half-Heusler LiMgN | PET-OMat-S (machine-learned potential) | V/N 10.5 Å3/atom
cubic FeCu2RbF6 in Fm-3m | r²SCAN | net spin moment 0.50 Bohr magnetons per atom
hexagonal HfSiC2 in P63mc, +0.5% biaxial strain in the (0001) plane | PBE | relative change in the (0001) interplanar spacing -0.259 %
trigonal Al2TaZr in P3m1 | PBE | V/N 18.6 Å3/atom
TiV4Si3 in I4/mcm, +1.2% biaxial strain in the (001) plane | r²SCAN | V/N 13.5 Å3/atom
B2 RhTi in Pm-3m | optB88-vdW (remark: doubtful) | average Fermi velocity 2.954 10⁵ m/s
La5YO9 in P3m1, +4.5% shear strain between [0001] and [1-100] | PBE | ΔE vs. the undeformed cell 6.128 meV atom⁻¹ | tangential stress 2.725 GPa
tetragonal ordered Hf0.25Zr0.5Ti0.25S2 in P-42m | MACE-MPA-0 (machine-learned potential) | formation energy -1.24 eV atom⁻¹
monoclinic BiSbTe3 in C2/m, C2/m order with 67% unlike pairs | PBE+D3(BJ) | relative energy vs. the C2/m ordering with 56% heteroatomic pairs 1.420 meV atom⁻¹
tetragonal ScBAl2N4 in P-42m | rVV10 (remark: doubtful: it includes the strain energy of another functional's geometry) | formation energy -1.12 eV atom⁻¹
tetragonal InSc2N3 in I4/mmm | PBE | lowest optical phonon frequency at Γ (imaginary shown as negative) 130.1 1/cm
tetragonal ordered Ga0.5Al0.5P in P-4m2, +0.75% uniaxial strain along [100] | LDA | V/N 20.2 Å3/atom
Al4PAs3 in Amm2, -2.4% biaxial strain in the (001) plane | GFN1-xTB (tight binding) | V/N 21.1 Å3/atom
B1 SrS, +2.4% biaxial strain in the (110) plane | PBE | V/N 28.8 Å3/atom [experimental value: unstrained SrS (Fm-3m): volume 27.14 Å³/atom (diffraction)]
tetragonal Fe2PrGe2 in I4/mmm, +3.38% shear strain between [100] and [001] | PBEsol | mean nearest-neighbour distance 2.461 Å | minimum distance from Fe to its nearest neighbors 2.302 Å | maximum first-shell Fe–neighbour separation r_max 2.323 Å
W2GeSi3 in Cm | TPSS | theoretical electronic band gap 0.00 eV